Computed values

Within r²SCAN, Ca2GeS4 [P21/m] is found to have a heat of formation of -1.54 eV per atom.
Within PET-OMat-S (machine-learned potential), BaCa6 [R-3] is found to have a heat of formation of 0.03 eV per atom.
Within MACE-MPA-0 (machine-learned potential), CaLaZn [I4mm] is found to have a heat of formation of -0.18 eV per atom.
Cr3Sn [Pm-3n] was studied in r2SCAN-L, where its heat of formation equals 0.34 eV per atom.
PbV2O6 (lead(II) metavanadate) [P-31m] was studied in r²SCAN, where its heat of formation equals -2.28 eV per atom. Measurements on PbV2O6 (Pnma) find a formation enthalpy of -1842 kJ/mol (room-temperature solution calorimetry).
HfRh5Y4 [P4/mmm] was studied in LDA (remark: doubtful: it includes the strain energy of another functional's geometry), where its heat of formation equals -0.84 eV per atom.
Within MACE-MPA-0 (machine-learned potential), MoSe6V2 [P-6m2] (remark: doubtful: it includes the strain energy of another functional's geometry) is found to have a heat of formation of -0.69 eV per atom.
Within PBEsol, Fe3Ni7PdPt [Fmmm] (Fmmm order with 80% unlike pairs) is found to have a heat of formation of -0.09 eV per atom.
Rb2S4Sn2Sr [C2/m] was studied in r²SCAN, where its heat of formation equals -1.26 eV per atom.
Within PBEsol, MnNi3Pt2 [Pmmm] is found to have a heat of formation of -0.09 eV per atom.
Hf3Pd5 [P4/mmm] was studied in LDA (remark: doubtful: it includes the strain energy of another functional's geometry), where its heat of formation equals -0.79 eV per atom.
Within PET-OMAD-S (machine-learned potential), SbAl7As8 [Pmm2] is found to have a heat of formation of -0.29 eV per atom.